First-principles data

Compound  Symmetry  Case  Theory  Remark  Result  expt.
ordered HfS₁.₂₅Te₀.₇₅  Cm  -  AM05  doubtful: it includes the strain energy of another functional's geometry  formation energy -1.22 eV atom⁻¹  -
ordered Sc₀.₅In₀.₅N  P3m1  +1.5% biaxial strain in the (0001) plane  r2SCAN  -  average volume per atom 15.0 Å³/atom  -
Cs1 F6 Rb2 Sc1  I4/m  +2.4% biaxial strain in the (110) plane  LAK  -  electron effective mass 0.52 m0  -
Pb3HgSe4  R-3m  -  PBE  -  average volume per atom 28.5 Å³/atom  -
Cd1 Mg1 Te4 Zn2  Cm  -  PET-OMat-S (machine-learned potential)  -  average volume per atom 32.4 Å³/atom  -
ordered ZnSe₀.₂₅S₀.₇₅  P4̄3m  -  r2SCAN  -  average volume per atom 20.3 Å³/atom  -
ordered Mo₀.₅W₀.₅Te₂  -  freestanding sheet, -0.75% biaxial strain in its plane  PET-MAD-S 1.6 (machine-learned potential)  without LO-TO splitting  ω_max(Γ) 273 cm-1  -
Hf1 O9 Pb3 Ti2  P4mm  -  HSE06  -  theoretical band gap E_g 3.07 eV  -
alpha-quartz GeO₂  P3₂21  -  MACE-MPA-0+D3(BJ) (machine-learned potential)  -  average volume per atom 13.8 Å³/atom  volume 13.54 Å³/atom (298 K, diffraction)
Ti3Cu  Pm-3n  -  PET-OMat-S (machine-learned potential)  -  formation energy -0.05 eV atom⁻¹  -
Cs1 O6 Te2  R3̄m  -  rSCAN  doubtful: it includes the strain energy of another functional's geometry  formation energy -1.36 eV atom⁻¹  -
TiPbCSn  Pmm2  -  PBEsol  -  average volume per atom 21.1 Å³/atom  -
MgZnSn2O6  R3  -  PBEsol  -  average volume per atom 11.3 Å³/atom  -
C1 Hf2 N1  R3̄m  +2% uniaxial strain along [0001]  CHGNet 0.3.0 (machine-learned potential)  -  average volume per atom 12.2 Å³/atom  -
ordered Si₀.₅Ge₀.₅  R3̄m  +2% biaxial strain in the (0001) plane  PBE  -  E_strain 9.562 meV per atom; average in-plane stress (σ_xx + σ_yy)/2 (tensile > 0) 3.354 GPa  -
B1 N1  Fmm2  -1% uniaxial strain along [010]  rev-vdW-DF2  -  average volume per atom 8.9 Å³/atom  unstrained B1 N1 (F-43m): volume 5.91 Å³/atom (diffraction)